{"compound": "tetragonal In4GaAs4Sb", "space_group": "I-4m2", "system": "ε_biax = +1.5% in the (001) plane, all other strains zero", "method": "PBE0", "theoretical band gap Eg [eV]": 0.43}
{"compound": "orthorhombic AlB2N3", "space_group": "Imm2", "system": "under an applied pressure of 20 GPa", "method": "DD-r2SCANH", "theoretical band gap Eg [eV]": 5.19}
{"compound": "orthorhombic Y2Ir2In", "space_group": "Immm", "method": "r2SCAN+rVV10", "theoretical band gap Eg [eV]": 0.00}
{"compound": "tetragonal FrCdICl2", "space_group": "P4/mmm", "method": "DFT (LDA)", "theoretical band gap Eg [eV]": 0.46}
{"compound": "trigonal Ge3Si", "space_group": "P3m1", "system": "(0001) plane strained biaxially by -1%", "method": "evGW0@r2SCAN", "theoretical band gap Eg [eV]": 0.79}
{"compound": "MgTa2O6", "space_group": "P42/mnm", "system": "+0.8% uniaxial strain along [110]", "observed": "unstrained MgTa2O6 (P42/mnm): band gap 4.28 eV (absorption edge in optical transmission)", "method": "rMS-RPBEl", "theoretical band gap Eg [eV]": 3.00}
{"compound": "monoclinic Ba2Cu2STeSe", "space_group": "Cm", "system": "(001) plane strained biaxially by -1%", "method": "DFT-HSE06", "theoretical band gap Eg [eV]": 1.82}
{"compound": "V4Rh", "space_group": "C2/m", "method": "DFT-HSE06", "theoretical band gap Eg [eV]": 0.00}
{"compound": "1T-NbS2", "observed": "NbS2 (P63/mmc): band gap 0 eV (a metal, no gap)", "method": "DFT-PBEsol", "theoretical band gap Eg [eV]": 0.00}
{"compound": "orthorhombic SrCa2SSe2", "space_group": "Immm", "system": "(001) plane strained biaxially by -1.2%", "method": "QSGW", "theoretical band gap Eg [eV]": 4.09}
{"compound": "tetragonal Ti4Cr", "space_group": "I4/m", "system": "(001) plane strained biaxially by -1.5%", "method": "DFT-HSE06", "theoretical band gap Eg [eV]": 0.00}
{"compound": "rhombohedral Zr2VW", "space_group": "R-3m", "method": "WC", "theoretical band gap Eg [eV]": 0.00}